Calculated properties

When sodium perrhenate (NaReO4) [I4_1/a] is calculated with r2SCAN, the mean electron mass is 3.05 electron masses.
When lithium zinc thiophosphate (LiZnPS4) [I-4] is calculated with optB86b-vdW, the volume is 21.0 Å³ per atom. In the lab, it shows a volume of 20.96 Å³/atom (diffraction).
When Sr2AtIF2 [P4mm] is calculated with the Bethe-Salpeter equation (on r2SCAN's bands), the binding energy of the lowest singlet exciton by the Bethe-Salpeter equation is 0.467 eV, the height of the first bright exciton above the lowest singlet is 0.000 meV, the total oscillator strength of the first bright exciton is 4.26 per nm³ and the best-polarised oscillator strength of the first bright exciton is 6.4 per nm³.
We ran r2SCAN on Sm3ZnC [Pm-3m] and found that its density is 7.01 g/cm³ and its states at Fermi level is 0.981 per eV per atom.
We ran r2SCAN on LiPdCuAu [P4/nmm] and found that its net moment is 0.00 μB per atom.
We ran r2SCAN on BaLa2BeO5 [I4/mcm] and found that its volume is 14.0 Å³ per atom. In experiments on BaLa2BeO5 (P21/c), the volume is 14.01 Å³/atom (diffraction).
When D023 hafnium trialuminide [I4/mmm] is calculated with r2SCAN, the density is 6.39 g/cm³, the energy above competing phases is -55 meV/atom, the cohesive energy is 4.72 eV/atom and the states at Fermi level is 0.27 per eV per atom. In the lab, it shows a density of 6.31 g/cm³ (X-ray).
We ran PBEsol on NaAgIn5 [P4/mmm] and found that its net moment is 0.00 μB per atom.
We ran r2SCAN on ZrNb [Pm-3m] and found that its calculated band gap is 0.00 eV.
We ran r2SCAN on LiYPdSb [F-43m] and found that its density is 7.01 g/cm³, its energy above competing phases is 270 meV/atom, its cohesive energy is 3.84 eV/atom and its states at Fermi level is 0.41 per eV per atom.
We ran DD-RSH-CAM with spin-orbit coupling on CdGe2S4 [I-4] and found that its calculated excess of the least direct gap over the band gap by DD-RSH-CAM is 0.46 eV.
We ran r2SCAN on Rb2Ca2Si3O9 [Pc] and found that its electronic permittivity is 2.49, its lowest optical vibration at Γ is 43 cm⁻¹, its highest vibration at Γ, with the longitudinal shift is 1089 cm⁻¹ and its mean frequency of the polar vibrations is 93 cm⁻¹.
We ran r2SCAN, for the best-conducting or the mean polarisation on KB4N4 [P-6m2] and found that its photon energy at which transitions between bands give an ε2 of 1 for the best-conducting or the mean polarisation is 5.31 eV and its energy of the lowest plasmon for the best-conducting or the mean polarisation is 1.77 eV.
When CdInCl3 [Pnma] is calculated with r2SCAN+rVV10, the density is 4.31 g/cm³, the energy above competing phases is -9 meV/atom and the cohesive energy is 2.85 eV/atom.
We ran r2SCAN+rVV10 on SrBiI [P4/nmm] and found that its volume is 35.2 Å³ per atom.
We ran r2SCAN on BaVO3F [Pnma] and found that its density is 4.98 g/cm³, its energy above competing phases is 38 meV/atom and its cohesive energy is 5.83 eV/atom.
When Li2MgSn [Fm-3m] is calculated with r2SCAN, the volume is 18.3 Å³ per atom.
We ran r2SCAN on LiPdAlSi [F-43m] and found that its net moment is 0.00 μB per atom.
We ran PBEsol on LaCo2NiB2 [Cmmm] and found that its phonon-limited resistivity at 300 K along the best direction is 8.81 μΩ cm, its ratio of the highest to the lowest resistivity by direction is 3.77, its phonon-limited resistivity at 77 K by Ziman's formula is 2.43 μΩ cm, its rise of the phonon-limited resistivity with temperature at 300 K is 0.384 % per K, its Drude lifetime of the electrons at 300 K is 16.8 fs and its plasma energy in PBEsol is 4.25 eV.
We ran rev-vdW-DF2 on CdGa2I8 [P-3] and found that its density is 4.46 g/cm³ and its energy above competing phases is 54 meV/atom.
We ran r2SCAN on Zr3In [Pm-3m] and found that its width of the hyperbolic range of photon energy is 0.00 eV, its chroma C* is 3, its lightness L* is 80, its redness a* is -2, its yellowness b* is 2 and its least plasma energy over polarisations is 3.75 eV.
We ran HSE06 on Li2Si3B2O10 [C2] and found that its calculated least direct gap is 8.15 eV.
When sulfur monochloride (SCl) [Aea2] is calculated with r2SCAN+rVV10, the energy of formation is -0.26 eV per atom.
When Pa4N6S [R-3m] is calculated with r2SCAN, the electronic permittivity is 10.33, the lowest optical vibration at Γ is 68 cm⁻¹ and the highest vibration at Γ, with the longitudinal shift is 737 cm⁻¹.
We ran r2SCAN on SnNb2O6 [C2/c] and found that its net moment is 0.00 μB per atom.
We ran r2SCAN on YSI [Pmmn] and found that its electronic permittivity by r2SCAN is 4.53.
When Ba2La3P3H4 [I4/mmm] is calculated with r2SCAN, the net moment is 0.00 μB per atom.
We ran r2SCAN on SrCu2In [R-3m] and found that its net moment is 0.00 μB per atom.
When Ba3Ir(CN)3 [P6_3/m] is calculated with r2SCAN, the energy of formation is -0.78 eV per atom.
We ran r2SCAN, from the optical spectrum on HfMoSi [P-62m] and found that its plasma energy of the free electrons is 2.58 eV.
When cesium thiocyanate (CsSCN) [Pnma] is calculated with r2SCAN, the density is 2.97 g/cm³, the energy above competing phases is 7 meV/atom and the cohesive energy is 4.57 eV/atom. In the lab, it shows a density of 2.98 g/cm³ (orthorhombic).
When SrSc2Se4 [P2/m] is calculated with r2SCAN+rVV10, the calculated band gap is 1.09 eV.